First-principles data

When monoclinic TaTe2 in C2/m, no. 12 (uniaxial strain ∥ [100]: -2%) is calculated with PBE+D3(BJ), the volume per atom is 24.9 Å3/atom. When unstrained TaTe2 (C2/m) is measured, the volume is 26.32 Å³/atom (diffraction). When Ti2VS4Se2 in P3m1, no. 156 (under biaxial strain of -1% in the (0001) plane) is calculated with PBE+D3(BJ), the a-axis length is 3.313 Å, the c-axis lattice parameter is 17.10 Å, the crystal density is 4.420 g/cm3, the average nearest-neighbor distance ⟨dNN⟩ is 2.410 Å, the shortest V–neighbor distance in the first coordination shell is 2.369 Å and the longest center-to-vertex distance in the V coordination polyhedron is 2.371 Å. When SbAs in R3m is calculated with r²SCAN, the N(E) within ~0.2 eV of EF is 0.073 states/eV per atom. We ran GGA-PBE on CoPd in P4/mmm (spins alternating (001) planes) and found that its net magnetization is 0.00 μB/atom. Experiment gives CoPd (phase not stated) a saturation moment per atom of 1.16 μB. When rhombohedral GeSe is calculated with PET-MAD-S 1.6 (machine-learned potential) (remark: doubtful: it relaxed to a cell whose proportions differ from the given one's by over 8%), the volume per atom is 23.6 Å3/atom. Experiment gives GeSe (Pnma) a volume of 22.57 Å³/atom (diffraction). We ran PET-OMat-S (machine-learned potential) on Sr2CrWO6 in Fm-3m and found that its volume per atom is 12.8 Å3/atom. We ran r²SCAN on Na2CO3 in C2/m (+2% biaxial strain in the (010) plane) and found that its a-axis length is 8.973 Å, its b-axis lattice constant is 5.222 Å, its c-axis lattice parameter is 6.045 Å, its crystal density is 2.554 g/cm3, its average nearest-neighbor distance ⟨dNN⟩ is 1.673 Å and its shortest Na–neighbor distance in the first coordination shell is 2.289 Å. Experimentally, Na2CO3 (C2/m) has a = 8.905, b = 5.237, c = 6.045 Å (on the paper's own axes). Experimentally, unstrained Na2CO3 (C2/m) has a density of 2.532 g/cm³ (at STP). We ran DFT-LDA on rhombohedral BiFeO3 in R3c, no. 161 (uniaxial strain ∥ [0001]: +1%) (remark: not the ground state) and found that its net magnetization is 0.82 μB/atom. Experimentally, BiFeO3 (perovskite) has a saturation moment per atom of 0.01 μB (in a saturating field, 5 K, weak ferromagnetism of canted antiferromagnet, epitaxial film, SQUID magnetometry). When ordered Ge1.5Sn1.5N4 in P-6, no. 174 is calculated with GGA-PBE, the volume per atom is 14.7 Å3/atom. We ran PET-OMAD-S (machine-learned potential) on CaPbS2 in P4/mmm and found that its K0 is 57 GPa. When cubic GaP is calculated with PBE+SOC, the hole eff. mass (directional harmonic avg.) is 0.201 m₀. Experiment gives it a hole mass of 0.6 m_e (cubic). We ran r²SCAN on a sheet of ordered W0.5Mo0.5STe (isotropic in-plane strain of +1.2%) and found that its theoretical bandgap is 1.23 eV.